Within r2SCAN meta-GGA, CuSn2GaO4 in C2/m (+1% uniaxial strain along [001]) is found to have a theoretical smallest direct gap of 1.486 eV.
In the lab, unstrained ZrTiO4 (alloy, Pbcn) shows a band gap of 3.65 eV (diffuse reflectance at room temperature). Within HSE06 hybrid DFT, ZrTiO4 (zirconium titanate) in C2 (biaxially strained by -1.5% in the (001) plane) is found to have a theoretical band gap of 4.0 eV.
Within TASK, AlGaN2 in R-3m (shear strain of +1.5% between the [0001] and [1-100] directions) is found to have a theoretical smallest direct gap of 4.361 eV.
ScSi2NbO8 in I-4 was studied in r2SCAN meta-GGA (remark: without LO-TO splitting), where its top optical phonon equals 895 cm-1.
Measurements on HfS3 (monoclinic ZrSe3-type, P21/m) find a smallest direct gap of 2.3 eV (nanostructure, UV-vis-NIR absorption). HfS3 (hafnium trisulphide) in P21/m (uniaxial ε_[010] = -4.5%, ε_⊥ = 0) was studied in HSE06+D3(BJ), where its theoretical smallest direct gap equals 1.575 eV.
ZnLu2Mg in P4/mmm was studied in vdW-DF2, where its density of states within about 0.2 eV of the Fermi level equals 1.021 states/eV per atom, its mean Fermi velocity equals 2.906 10⁵ m/s, its shear modulus (Hill average) equals 23.35 GPa, its Young's modulus (Hill average) equals 60.40 GPa, its elastic constant C11 equals 69.07 GPa and its elastic constant C12 equals 39.07 GPa.
Within r2SCAN meta-GGA, Zn2MgO3 in Cc is found to have a mean electronic relative permittivity of 3.695 and a long-wavelength refractive index (mean over directions) of 1.922.
In3Nb2HfTi6 in Cmmm (biaxially strained by -2.4% in the (001) plane) was studied in PET-OMat-S (machine-learned potential), where its volume equals 19 Å³/atom.